| compound | space group | system | theory | remark | result | experimental value |
|---|---|---|---|---|---|---|
| Hf2VC3 | I4/mmm | B_C defect (next to 2 Hf and 4 V), 1 out of 15 | r2SCAN meta-GGA | - | lattice constant a 3.206 Å; lattice constant c 13.43 Å; average nearest-neighbor distance at the 6-coordinate dopant site 2.305 Å; relative change in mean atomic volume 0.918 % | - |
| Ta3Co4Ge2Si2 | Immm | - | r2SCAN meta-GGA | - | lattice constant a 3.710 Å; b-axis lattice constant 6.357 Å; lattice constant c 12.29 Å; ρ_calc 11.23 g cm⁻³; average nearest-neighbor distance 2.391 Å; average bond length from Ta to its 6 closest atoms 2.676 Å | - |
| BaPd2P4 | I4/mmm | - | r2SCAN meta-GGA | - | lattice constant a 6.844 Å; lattice constant c 5.963 Å; ρ_calc 5.636 g cm⁻³; average nearest-neighbor distance 2.418 Å; closest atom–atom distance 2.194 Å | a = 6.831, c = 5.936 Å (single crystal, single-crystal X-ray diffraction) |
| NiCuSn4 | P4/mmm | In_Sn defect, 1 out of 16 | r2SCAN meta-GGA | - | lattice constant a 4.454 Å; lattice constant c 6.346 Å; average nearest-neighbor distance at the 10-coordinate dopant site 2.979 Å; relative change in mean atomic volume -0.379 % | - |
| W2NiP3 | C2/m | - | r2SCAN meta-GGA | - | lattice constant a 12.58 Å; b-axis lattice constant 3.267 Å; lattice constant c 8.471 Å; ρ_calc 10.26 g cm⁻³; average nearest-neighbor distance 2.338 Å; conventional unit-cell parameter β 105.1 deg | - |
| Hf2Mo3Si | P63/mmc | Zr_Hf defect, doped with 25% zirconium | r2SCAN meta-GGA | - | lattice constant a 5.260 Å; lattice constant c 8.627 Å; average nearest-neighbor distance at the 16-coordinate dopant site 3.123 Å; relative change in mean atomic volume 0.363 % | - |
| tetragonal zircon BiVO4 | - | W_V defect, 1 out of 6 | r2SCAN meta-GGA | - | lattice constant a 7.339 Å; lattice constant c 6.525 Å; average nearest-neighbor distance at the 4-coordinate dopant site 1.770 Å; relative change in mean atomic volume 2.291 % | - |
| Cu2As2O7 | C2/c | - | r2SCAN meta-GGA | not the ground state | lattice constant a 7.347 Å; b-axis lattice constant 8.217 Å; lattice constant c 9.838 Å | - |
| Zr2S | P63/mmc | - | r2SCAN meta-GGA | - | lattice constant a 3.446 Å; lattice constant c 11.92 Å | - |
| Pt2SnSb3 | Pm | - | r2SCAN meta-GGA | - | lattice constant a 5.367 Å; b-axis lattice constant 4.005 Å; lattice constant c 6.606 Å; conventional unit-cell parameter β 90.88 deg | - |
| HfTi5N4 | P-1 | S_N defect (next to 1 Hf and 5 Ti), 1 out of 12 | r2SCAN meta-GGA | - | lattice constant a 3.081 Å; b-axis lattice constant 6.082 Å; lattice constant c 6.866 Å; average nearest-neighbor distance at the 6-coordinate dopant site 2.321 Å; relative change in mean atomic volume 3.076 % | - |
| Y2Ir4NiGa3 | C222 | - | DFT (PBEsol) | - | lattice constant a 5.630 Å; b-axis lattice constant 5.640 Å; lattice constant c 10.74 Å | - |
| Pb2CdSe3 | P-3m1 | - | HSE06 hybrid DFT | - | lattice constant a 4.252 Å; lattice constant c 10.39 Å | - |
| Sr2Pd6BSi | R-3m | Ba substituting for Sr, 1 in 8 | r2SCAN meta-GGA | - | lattice constant a 5.940 Å; lattice constant c 17.88 Å; average nearest-neighbor distance at the 22-coordinate dopant site 3.557 Å; relative change in mean atomic volume 0.668 % | - |
| AgCl | R3m | Cu_Ag defect (site 1 of 4), 1 out of 16 | DFT (PBEsol) | - | lattice constant a 4.132 Å; lattice constant c 40.48 Å; average nearest-neighbor distance at the 4-coordinate dopant site 2.298 Å; relative change in mean atomic volume -2.193 % | - |
| zinc-blende GaSb | - | Rh_Ga defect, 1 out of 16 | r2SCAN meta-GGA | - | lattice constant a 6.120 Å; average nearest-neighbor distance at the 4-coordinate dopant site 2.563 Å; relative change in mean atomic volume -0.567 % | - |
| Pt2AgSe4 | I41/amd | - | r2SCAN meta-GGA | - | lattice constant a 7.619 Å; lattice constant c 10.76 Å | - |
| Cu2HgGeS2Se2 | C2 | Cl_Se defect, 1 out of 8 | r2SCAN meta-GGA | - | lattice constant a 12.15 Å; b-axis lattice constant 5.640 Å; lattice constant c 5.633 Å; average nearest-neighbor distance at the 4-coordinate dopant site 2.642 Å; relative change in mean atomic volume 0.799 % | - |
| Mg2PdGa3 | P63/mmc | Al substituting for Ga, 1 in 18 | r2SCAN meta-GGA | - | lattice constant a 5.235 Å; lattice constant c 8.487 Å; average nearest-neighbor distance at the 6-coordinate dopant site 2.588 Å; relative change in mean atomic volume 0.048 % | - |
| Lu2Cu2In | P4/mbm | - | r2SCAN meta-GGA | - | lattice constant a 7.292 Å; lattice constant c 3.708 Å; ρ_calc 9.969 g cm⁻³; average nearest-neighbor distance 2.716 Å; closest atom–atom distance 2.514 Å | - |
| U2Rh2In | P4/mbm | Pt substituting for Rh, 8.33% Pt | DFT (PBEsol) | - | lattice constant a 7.552 Å; lattice constant c 3.486 Å; average nearest-neighbor distance at the 9-coordinate dopant site 2.905 Å; relative change in mean atomic volume 0.490 % | - |
| Hf3NbAl2C2 | P3m1 | - | r2SCAN meta-GGA | - | lattice constant a 3.213 Å; lattice constant c 14.29 Å; ρ_calc 9.181 g cm⁻³; average nearest-neighbor distance 2.414 Å; closest atom–atom distance 2.222 Å | - |
| Sc2InHf2N5 | C2/m | - | DFT (PBEsol) | - | lattice constant a 5.519 Å; b-axis lattice constant 3.186 Å; lattice constant c 13.32 Å | - |
| ZrTi2Ni9 | C2/m | Mo_Ti defect, 1 out of 6 | r2SCAN meta-GGA | - | lattice constant a 8.860 Å; b-axis lattice constant 5.114 Å; lattice constant c 6.960 Å; average nearest-neighbor distance at the 12-coordinate dopant site 2.554 Å; relative change in mean atomic volume 0.211 % | - |